Simulation summary

MgMn3CoNi3 (R-3m)
functional: r2SCAN meta-GGA
enthalpy of formation: -0.22 eV/atom

BaTeO3 (P21/m)
functional: r2SCAN+rVV10
enthalpy of formation: -2.15 eV/atom

ordered CrI1.5Br1.5 (P1)
functional: HSE06 hybrid DFT
calculated E_g: 2.14 eV

CuAl2Se3Br (Cm)
functional: r2SCAN+rVV10
density ρ: 4.29 g/cc
decomposition energy (negative if stable): 25 meV atom⁻¹
crystal binding energy relative to isolated atoms: 3.91 eV/atom

LiBaF3 (Pm-3m)
functional: r2SCAN meta-GGA
density ρ: 5.29 g/cc
decomposition energy (negative if stable): -18 meV atom⁻¹
crystal binding energy relative to isolated atoms: 5.05 eV/atom
experimental value: density 5.2 g/cm³

AuMo2S4Br (Pmm2)
functional: r2SCAN+rVV10
enthalpy of formation: -0.74 eV/atom

Rb2SnO2 (P212121)
functional: r2SCAN+rVV10
density ρ: 4.53 g/cc
decomposition energy (negative if stable): -13 meV atom⁻¹
crystal binding energy relative to isolated atoms: 3.73 eV/atom

BaBiSe2F (P4/nmm)
functional: r2SCAN+rVV10
density ρ: 6.49 g/cc
decomposition energy (negative if stable): 26 meV atom⁻¹
crystal binding energy relative to isolated atoms: 4.18 eV/atom

Na2Ni3O6 (C2/m)
functional: r2SCAN meta-GGA
enthalpy of formation: -1.32 eV/atom

Li3Mg2Hf2B2 (P-6m2)
functional: r2SCAN meta-GGA
mean atomic volume: 18.0 Å3/atom

NSe2Br3 (P21/m)
functional: r2SCAN+D4
calculated smallest direct gap: 1.24 eV

V3O5F (Pmn21)
functional: DFT (PBE)
shear modulus of elasticity: 91 GPa
Young's modulus E: 236 GPa

Re3PtB5 (P3m1)
functional: DFT (PBE)
mean atomic volume: 10.3 Å3/atom

Li2MnCl4 (Fd-3m)
functional: r2SCAN+rVV10
mean atomic volume: 20.1 Å3/atom

SrPdO3 (Pm-3m)
functional: r2SCAN meta-GGA
enthalpy of formation: -1.47 eV/atom

CeNbO4 (C2/c)
functional: r2SCAN meta-GGA
calculated smallest direct gap: 0.70 eV
experimental value: band gap 3.25 eV (monoclinic fergusonite, powder, 300 K, diffuse reflectance)